A15 Nb3Si (space group Pm-3n) was studied in r2SCAN meta-GGA, where its cell volume per atom equals 16.6 Å3/atom. When Nb3Si (Pm-3m) is measured, the volume is 18.79 Å³/atom (diffraction).

LiLu2AgMg8S12 (space group P1) was studied in r2SCAN meta-GGA, where its magnetic moment per atom equals 0.00 Bohr magnetons per atom.

Cu9Al3Ge (space group P-43m) was studied in r2SCAN meta-GGA, where its formation enthalpy equals -0.14 eV per atom.

Within HSE06 hybrid DFT, AgScO2 (space group P63/mmc) is found to have a magnetic moment per atom of 0.00 Bohr magnetons per atom.

Within r2SCAN meta-GGA, Al4Si4C7 (space group R-3m) is found to have a bulk modulus B of 196 GPa.

Within r2SCAN, with independent particles, Pd5Cu2Ga (space group Pbam) is found to have a 193 nm k value of the film of 1.47 and a film n at 193 nm of 1.39.

LiRhPdSb(100) surface (space group P4/nmm) was studied in r2SCAN meta-GGA, where its surface energy per unit area equals 1.10 J/m².

GeSbTe (space group P-3m1) was studied in r2SCAN+rVV10, where its density equals 6.12 g/cm^3, its E_compound − E_competing phases equals 40 meV/atom, its E_coh equals 3.15 eV per atom and its N(EF) equals 0.05 per eV per atom.

cubic K3Sb (space group Fm-3m) was studied in r2SCANh, where its cell volume per atom equals 37.6 Å3/atom. Experiment gives it a volume of 38.29 Å³/atom (diffraction).

Within r2SCAN meta-GGA, YInO2F2 (space group P21) is found to have a rigidity modulus of 37 GPa and a Young's modulus of elasticity of 92 GPa.

Within r2SCAN meta-GGA, Tm19S24 (space group C2/m) is found to have a root-mean-square Fermi speed ⟨v_F²⟩^(1/2) of 5.59 10⁵ m/s and an intermediate-to-minimum plasma frequency ratio of 4.4.

Ag2AuTaTe4 (space group P-42m) was studied in HSE06 hybrid DFT, where its calculated smallest direct gap equals 2.14 eV.